formula & symmetry & theory & remark & result & experiment \\
\hline
YAlS$_{3}$ & Ama2, No. 40 & HSE & - & calculated direct band gap 3.48 eV & - \\
beta-Zn$_{3}$As$_{2}$O$_{6}$ & - & HSE & - & calculated direct band gap 5.15 eV & - \\
CsTbO$_{2}$ & P6$_{3}$/mmc, No. 194 & HSE & 4f levels left out & calculated direct band gap 4.44 eV; calculated band gap with SOC 4.19 eV & - \\
HgGa4Sb4Te & Cm & HSE & - & calculated direct band gap 0.62 eV & - \\
Ag$_{2}$MgSiTeSe$_{3}$ & Cm, No. 8 & HSE & - & calculated direct band gap 1.58 eV & - \\
rock-salt CaO & Fm-3m & r2SCAN0 & - & calculated direct band gap 6.86 eV; calculated density 3.41 g/cm³; energy relative to competing phases -983 meV per atom & smallest direct gap 6.88 eV (NaCl structure, 2 K, at X), density 3.37 g/cm³ (298 K) \\
Bi12SiO20 & I23 & HSE & - & calculated direct band gap 3.98 eV; calculated density 9.02 g/cm³; energy relative to competing phases 0 meV per atom & density 9.2 g/cm³ (sillenite) \\
Gd$_{2}$AsO$_{5}$ & P4/n, No. 85 & HSE & - & calculated direct band gap 4.37 eV & - \\
ordered Mg$_{0.5}$Hg$_{0.5}$SiP$_{2}$ & I-4, No. 82 & HSE & - & calculated direct band gap 2.21 eV; calculated band gap with SOC 2.19 eV; calculated density 4.02 g/cm³; energy relative to competing phases -5 meV per atom & - \\
NdSb3Te6 & R-3m & HSE06+D3 & 4f levels left out & calculated direct band gap 0.84 eV; calculated band gap with SOC 0.61 eV & - \\
Ga$_{4}$SnO$_{8}$ & C2/m, No. 12 & HSE & - & calculated direct band gap 4.09 eV & - \\
CuIn$_{3}$Sb$_{2}$Te$_{2}$ & P-4m2, No. 115 & HSE & - & calculated direct band gap 0.54 eV & - \\
hexagonal ZnTe & P6$_{3}$mc, No. 186 & HSE & - & calculated direct band gap 2.26 eV; calculated band gap with SOC 1.95 eV & ZnTe (P63mc): band gap 2.3 eV (nanostructure, micro-photoluminescence of single nanowires at room temperature) \\
La$_{3}$Au$_{3}$Bi$_{4}$ & I-43d, No. 220 & HSE & - & calculated direct band gap 0.79 eV; calculated density 11.02 g/cm³; energy relative to competing phases -74 meV per atom & - \\
Sr$_{2}$SiS$_{4}$ & P2$_{1}$/m, No. 11 & HSE & - & calculated direct band gap 4.16 eV; calculated density 3.18 g/cm³; energy relative to competing phases -56 meV per atom & band gap 4.35 eV (monoclinic P21/m, powder, diffuse reflectance), density 3.18 g/cm³ (monoclinic, direct density measurement) \\
PbBiO$_{2}$Br & I4mm, No. 107 & HSE06+D3 & - & calculated direct band gap 2.88 eV; calculated band gap with SOC 2.32 eV; calculated density 8.98 g/cm³; energy relative to competing phases 12 meV per atom & PbBiO2Br (alloy, I4/mmm): band gap 2.47 eV (optical absorption edge); PbBiO2Br (anti-ThCr2Si2 type): band gap 2.47 eV \\